First-principles data

DFT-r2SCAN run on YCo2Zn10 in C2/m finished: lattice constant a = 4.913 Å, lattice constant b = 12.55 Å, lattice constant c = 6.594 Å
DFT-r2SCAN run on ilmenite CdSnO3, H_{O} defect, site fraction 1/24 finished: lattice constant a = 5.487 Å, lattice constant c = 15.04 Å, mean distance from the doped site to its 3 nearest neighbours = 2.207 Å, change in volume per atom = 1.090 %
DFT-r2SCAN run on CaIr2Sn2 in Cmme, Sr_{Ca} defect, site fraction 1/6 finished: lattice constant a = 6.249 Å, lattice constant b = 6.260 Å, lattice constant c = 11.02 Å, mean distance from the doped site to its 16 nearest neighbours = 3.473 Å, change in volume per atom = 0.640 %
DFT-PBEsol run on BeCN2, (100) film, about 9 Å thick (on the ordered crystal's own axes) finished: lattice constant a = 2.961 Å, lattice constant b = 8.582 Å, mean distance to the nearest neighbour = 1.334 Å, height between the outermost atoms = 7.849 Å
DFT-r2SCAN run on La3Pt7Ag2 in C2/m finished: lattice constant a = 9.570 Å, lattice constant b = 5.525 Å, lattice constant c = 9.506 Å
DFT-r2SCAN run on Mg4Pd5Au4 in C2/m finished: lattice constant a = 14.38 Å, lattice constant b = 4.058 Å, lattice constant c = 10.16 Å, β of the conventional cell = 134.9 °
DFT-r2SCAN run on Hf3Mn2Ag in P4/mmm, Au_{Ag} defect, site fraction 1/4 finished: lattice constant a = 3.164 Å, lattice constant c = 10.10 Å, mean distance from the doped site to its 14 nearest neighbours = 3.105 Å, change in volume per atom = -0.380 %
DFT-HSE06 run on CaSeO4 in Cmce, S_{O} defect (site 1 of 3), site fraction 1/16 finished: lattice constant a = 7.167 Å, lattice constant b = 15.75 Å, lattice constant c = 6.463 Å, mean distance from the doped site to its nearest neighbour = 2.057 Å, change in volume per atom = 8.208 %
DFT-r2SCAN run on KAsF4 in C2 finished: lattice constant a = 7.780 Å, lattice constant b = 4.515 Å, lattice constant c = 6.089 Å, density = 3.131 g/cm³, mean distance to the nearest neighbour = 1.986 Å, mean distance from K to its 10 nearest neighbours = 2.977 Å
DFT-r2SCAN run on V4GeSe8 in F-43m finished: lattice constant a = 10.38 Å [lab value: a = 10.139 Å (cubic)]
DFT-HSE06 run on Cu2AlInO4 in P2/m finished: lattice constant a = 5.399 Å, lattice constant b = 3.072 Å, lattice constant c = 5.982 Å, density = 5.859 g/cm³, mean distance to the nearest neighbour = 1.890 Å, mean distance from In to its 6 nearest neighbours = 2.149 Å
DFT-PBEsol run on ScCuPb in P-62m finished: lattice constant a = 6.800 Å, lattice constant c = 4.364 Å, density = 8.998 g/cm³, mean distance to the nearest neighbour = 2.770 Å, mean distance from Cu to its 12 nearest neighbours = 3.009 Å
DFT-r2SCAN run on CdZn2Te3 in Cc, Hg_{Cd} defect, site fraction 1/6 finished: lattice constant a = 7.660 Å, lattice constant b = 13.30 Å, lattice constant c = 7.644 Å, mean distance from the doped site to its 4 nearest neighbours = 2.833 Å, change in volume per atom = 0.024 %
DFT-r2SCAN run on SrCu2O3 in Cmmm, Bi_{Sr} defect, site fraction 1/6 finished: lattice constant a = 3.948 Å, lattice constant b = 11.48 Å, lattice constant c = 3.471 Å, mean distance from the doped site to its 8 nearest neighbours = 2.533 Å, change in volume per atom = -0.639 %
DFT-r2SCAN run on La2Pt2Ge3 in P2_1/m, As_{Ge} defect (3-fold site), site fraction 1/12 finished: lattice constant a = 4.419 Å, lattice constant b = 7.114 Å, lattice constant c = 9.654 Å, mean distance from the doped site to its 3 nearest neighbours = 2.672 Å, change in volume per atom = 0.112 %
DFT-r2SCAN run on Ti4CuAl in P4/mmm finished: lattice constant a = 2.924 Å, lattice constant c = 11.19 Å
DFT-r2SCAN run on Cu3AsS4 in P-43m, Li_{Cu} defect, site fraction 1/12 finished: lattice constant a = 5.271 Å, mean distance from the doped site to its 4 nearest neighbours = 2.371 Å, change in volume per atom = 0.629 %
DFT-r2SCAN run on Ti5Ru4Zn in P4/mmm finished: lattice constant a = 3.076 Å, lattice constant c = 15.39 Å
DFT-r2SCAN run on In3Ga5As8 in Fmm2, Ge_{As} defect (next to 4 Ga), site fraction 1/16 finished: lattice constant a = 8.247 Å, lattice constant b = 8.193 Å, lattice constant c = 23.52 Å, mean distance from the doped site to its 4 nearest neighbours = 2.450 Å, change in volume per atom = 0.135 %
DFT-r2SCAN run on 9R-BaRuO3 in R-3m, Cd substituting for Ru (site 2 of 2), 1 in 6 finished: lattice constant a = 5.796 Å, lattice constant c = 22.07 Å, mean distance from the doped site to its 6 nearest neighbours = 2.253 Å, change in volume per atom = 4.010 %
DFT-r2SCAN run on Ti3Mo2Si3 in Amm2, Sn_{Si} defect (site 4 of 4), 8.33% Sn-doped finished: lattice constant a = 5.053 Å, lattice constant b = 12.73 Å, lattice constant c = 7.475 Å, mean distance from the doped site to its 11 nearest neighbours = 2.798 Å, change in volume per atom = 2.004 %
r2SCAN+rVV10 run on rhombohedral graphite (C) in R-3m, Li substituting for C, 1 in 50 finished: lattice constant a = 2.462 Å, lattice constant c = 10.20 Å, mean distance from the doped site to its 3 nearest neighbours = 2.070 Å
DFT-PBEsol run on Pd2Te3 in R-3c, Br_{Te} defect, site fraction 1/18 finished: lattice constant a = 7.140 Å, lattice constant c = 16.16 Å, mean distance from the doped site to its 4 nearest neighbours = 2.809 Å, change in volume per atom = -0.263 %
DFT-r2SCAN run on Mg2VNi9 in P4/mmm finished: lattice constant a = 3.571 Å, lattice constant c = 10.73 Å
DFT-r2SCAN run on BaCuZnAl in R3m, Ge_{Al} defect, site fraction 1/8 finished: lattice constant a = 4.345 Å, lattice constant c = 17.55 Å, mean distance from the doped site to its 6 nearest neighbours = 2.591 Å, change in volume per atom = -0.382 %
DFT-HSE06 run on Ag3VS3Se in R3m, Mg substituting for Ag, 1 in 12 finished: lattice constant a = 8.757 Å, lattice constant c = 10.28 Å, mean distance from the doped site to its 4 nearest neighbours = 2.472 Å, change in volume per atom = 0.144 %
DFT-r2SCAN run on Ti6CoCu in I4/mmm finished: lattice constant a = 4.208 Å, lattice constant c = 13.77 Å, density = 5.579 g/cm³, mean distance to the nearest neighbour = 2.664 Å, shortest distance between two atoms = 2.608 Å
DFT-r2SCAN run on HgZnSe2 in P1 finished: lattice constant a = 4.157 Å, lattice constant b = 7.227 Å, lattice constant c = 7.291 Å
DFT-PBEsol run on HfGe2 in Cmcm finished: lattice constant a = 3.784 Å, lattice constant b = 14.73 Å, lattice constant c = 3.760 Å [lab value: a = 3.815, b = 15.004, c = 3.78 Å (diffraction, on the paper's own axes)]
r2SCAN+D3(BJ) run on Ca2HFCl2 in P-4m2 finished: lattice constant a = 3.832 Å, lattice constant c = 6.780 Å, density = 2.854 g/cm³, mean distance to the nearest neighbour = 2.519 Å, mean distance from Cl to its 8 nearest neighbours = 2.988 Å
DFT-r2SCAN run on body-centered tetragonal Ga finished: lattice constant a = 2.832 Å, lattice constant c = 4.456 Å, density = 6.478 g/cm³, mean distance to the nearest neighbour = 2.832 Å, mean distance from Ga to its 12 nearest neighbours = 2.941 Å [lab value: Ga (face-centred orthorhombic, Cmce): density = 5.91 g/cm³ (293 K)]
DFT-r2SCAN run on MgCrO3 in R-3, Bi_{Cr} defect, site fraction 1/8 finished: lattice constant a = 5.041 Å, lattice constant c = 13.79 Å, mean distance from the doped site to its 6 nearest neighbours = 2.087 Å, change in volume per atom = 3.571 %